Calculated properties

Nb₆MoCo₅ (Immm) | DFT (PBEsol) | volume per atom: 14.4 Å^3/atom
Bi₂Ta₂O₇ (Fd3̄m) | vdW-DF-C09 | average DOS within approximately ±0.4 eV of the Fermi level: 0.519 states/eV per atom
Mg2Zn3S2Se3 (Imm2), +1% biaxial strain in the (010) plane | vdW-DF2 | calculated band-gap energy: 1.83 eV
FeCuAl (P4/nmm), two-up, two-down spin sequence | SCAN+rVV10 | total magnetic moment per atom: 0.00 μB per atom
Ta₃MoN₂ (P3m1), (0001) biaxial strain, ε = +1.5% | r²SCAN+SOC | average DOS within approximately ±0.2 eV of the Fermi level: 0.506 states/eV per atom | energy difference ΔE with respect to the unstrained lattice: 4.925 meV/atom | mean in-plane stress σ∥ (positive = tensile): 4.067 GPa
TiRhCu₄ (F4̄3m) | DFT (PBEsol) | volume per atom: 12.4 Å^3/atom
Sb₂Si₃S₉ (P6₃/m) | rev-vdW-DF2 | average electron effective mass: 0.84 m_0
CuS (C2/c) | PBEsol+DMFT | highest long-lived on-site d-electron moment in the paramagnetic (PM) phase: 0.026 μB | maximum short-time (τ = 0) d-shell moment: 0.498 μB | mass enhancement factor: 1.021
C26H28N4O2 (P21/c), at 0.5 GPa | rVV10 (remark: doubtful) | unit-cell parameter b: 16.27 Å [expt.: C26H28N4O2 (P21/c): b = 17.08 Å (single crystal, 243 K, single-crystal X-ray diffraction, on the paper's own axes)]
ErZn₅ (P6/mmm) | BEEF-vdW | calculated band-gap energy: 0.00 eV
Sc₄Ru₂NiGa (R3̄m) | r2SCAN meta-GGA | volume per atom: 16.7 Å^3/atom
Al₂Ga₄SbPAs₄ (Cm) | DFT (PBEsol) | aggregate compressional wave velocity VP: 5.113 km/s | transverse wave speed cT in a polycrystalline solid: 2.938 km/s | θD from elastic constants: 340.6 K
BaZnSb₂ (I4/mmm) | DFT (PBEsol) | volume per atom: 28.9 Å^3/atom
VFe₂S₄ (Cm) | DFT (PBEsol) | ΔHf: -0.77 eV atom⁻¹
Sb₃AuO₆ (P2/m) | MACE-MPA-0 (machine-learned potential) | ΔHf: -1.09 eV atom⁻¹
VPO₅ (P4/nmm), starting from the P4/nmm structure | r2SCAN meta-GGA (remark: doubtful: two programs disagree under PBEsol) | c: 4.229 Å